| Formula | Symmetry | System | experiment | Method | Remark | Result |
|---|---|---|---|---|---|---|
| NbWC | P3m1 | - | - | DFT (PBEsol) | - | mean atomic volume 13.0 Å^3/atom |
| Pb2SSe | No. 123 | - | - | r2SCAN meta-GGA | - | ρ 7.758 g/cm^3; average distance from each atom to its closest neighbor 3.039 Å; cell parameter a 4.301 Å; lattice parameter c 6.078 Å; minimum distance from Pb to any other atom 3.039 Å |
| yttrium scandium indium nitride (YSc2In2N5) | No. 166 | +1.6% biaxial strain in the (0001) plane | - | DFT (PBEsol) | - | effective mass of electrons 0.36 m_0 |
| Ta2WC3 | P-3m1 | - | - | DFT (PBEsol) | - | ρ 15.02 g/cm^3; average distance from each atom to its closest neighbor 2.200 Å; cell parameter a 3.119 Å; lattice parameter c 7.635 Å; average W-site bond length (6 nearest neighbors) 2.185 Å |
| yttrium indium nitride (YInN2) | No. 8 | +1.2% biaxial strain in the (010) plane | - | DFT (PBEsol) | - | longest Y–neighbour distance in the first coordination sphere 2.475 Å; out-of-plane strain ε⊥ for the (010) orientation -0.695 % |
| Tl6Sb5Bi | P-4m2 | -3% uniaxial strain along [100], other dimensions held | - | SevenNet-0 (machine-learned potential) | - | strain energy per atom 5.030 meV per atom; uniaxial stress (+ tensile, − compressive) -1.356 GPa |
| Nb3Ru2Al7 intermetallic | No. 69 | -0.5% biaxial strain in the (100) plane | - | r2SCAN meta-GGA | - | longest Al–neighbour distance in the first coordination sphere 2.837 Å; out-of-plane strain ε⊥ for the (100) orientation 0.317 % |
| gallium vanadium carbide (GaVC2) | No. 186 | - | - | DFT (PBE) | - | directionally averaged hole effective mass (harmonic mean) 0.526 m_0 |
| wurtzite GaAs | P63mc | -1.6% uniaxial strain along [1-100] | GaAs (P63mc): highest zone-centre phonon = 267 cm⁻¹ (nanostructure, Raman scattering at room temperature) | GFN1-xTB (tight binding) | without LO-TO splitting | maximum zone-center phonon frequency (no LO-TO splitting) 223 cm^-1 |
| cesium sodium tin fluoride (CsNaSnF6) | No. 156 | - | CsNaSnF6 (Pbcn): volume = 17.40 Å³/atom (diffraction) | DFT (PBEsol) | - | mean atomic volume 17.6 Å^3/atom |
| NbVCP | No. 160 | - | - | DFT-LDA | - | calculated energy gap 0.00 eV |
| pyrolusite (MnO2) | - | - | volume = 9.25 Å³/atom (diffraction) | r2SCAN meta-GGA | - | mean atomic volume 9.2 Å^3/atom |
| WV3Se7Te | P3m1 | on the lattice of WMo3Se7Te | - | vdW-DF2 | - | magnetization M 0.23 μB/atom |
| VSeTe | No. 164 | P-3m1 order with 25% unlike pairs | - | r2SCAN meta-GGA | - | DOS near EF (about ±0.4 eV) 0.282 states/eV per atom; near-EF spin polarization -6.91 %; largest atomic spin magnetic moment 1.050 Bohr magnetons |
| Sn3SiO8 | R-3 | +1% uniaxial strain along [11-20] | - | MACE-MPA-0 (machine-learned potential) | - | mean atomic volume 10.4 Å^3/atom |
| CoPt2Ni intermetallic | No. 65 | +1% biaxial strain in the (010) plane | - | DFT (PBE) | - | mean atomic volume 13.6 Å^3/atom |
| AgNiPdSn intermetallic | No. 38 | - | - | DFT (PBEsol) | - | mean atomic volume 15.5 Å^3/atom |
| strontium ruthenium niobium oxide (Sr2RuNbO6) | No. 123 | at 1.5 GPa | - | DFT (PBEsol) | doubtful | magnetization M 0.07 μB/atom |
| SiGe | P21/m | +1% biaxial strain in the (001) plane | - | DFT (PBEsol) | - | longest Si–neighbour distance in the first coordination sphere 2.418 Å; out-of-plane strain ε⊥ for the (001) orientation -0.457 % |
| sodium titanium manganese fluoride (NaTiMn2F10) | No. 43 | - | - | PBE+U | - | cell parameter a 13.86 Å; b-axis length 15.91 Å; lattice parameter c 7.618 Å |
| In4TeSeS2 | - | sheet, +2% uniaxial strain in its plane, at right angles to a shortest lattice vector, other dimensions held | - | DFT (PBE) | - | directionally averaged hole effective mass (harmonic mean) 0.297 m_0; strain energy per atom 1.608 meV per atom; σ2D (uniaxial, tensile positive) 0.950 N/m |
| Sn2CGe | No. 115 | - | - | DFT-LDA | - | Debye temperature ΘD from the average sound velocity 335.0 K |
| HfZrGa intermetallic | No. 46 | - | - | PET-OMAD-S (machine-learned potential) | - | B0 106 GPa |
| LaBiAl2O6 | P42/mcm | - | - | r2SCAN meta-GGA | - | calculated energy gap 3.40 eV |